Calculated properties

| formula | symmetry | functional | volume [Å³ per atom] | measured |
|---|---|---|---|---|
| MgFe$_{2}$F$_{7}$ | #2 | r2SCAN+U | 11.7 | - |
| K$_{2}$NiSn$_{3}$As$_{4}$ | #164 | r²SCAN | 26.4 | - |
| CsPdAgAs$_{2}$ | #11 | r²SCAN | 31.2 | - |
| Mn$_{2}$Fe$_{2}$Co$_{3}$Ni | #123 | r²SCAN | 11.8 | - |
| MgNiSb | #166 | r2SCAN+rVV10 | 18.2 | - |
| Sr$_{3}$Bi$_{2}$Fe$_{2}$O$_{9}$ | #42 | r²SCAN | 15.0 | - |
| Hf2Ru6B | Fm-3m | r²SCAN | 14.2 | - |
| La$_{5}$Si$_{3}$ | #140 | r²SCAN | 28.2 | volume = 28.05 Å³/atom (diffraction) |
| Cs2SbCl6 | P-3m1 | r²SCAN | 31.9 | - |
| Ag2Se | I4132 | PBE | 115.2 | Ag2Se (P212121): volume = 19.80 Å³/atom (diffraction) |
| ScTa$_{2}$CoB$_{4}$ | #71 | r²SCAN | 11.5 | - |
| NbRhAs | #62 | r²SCAN | 15.4 | - |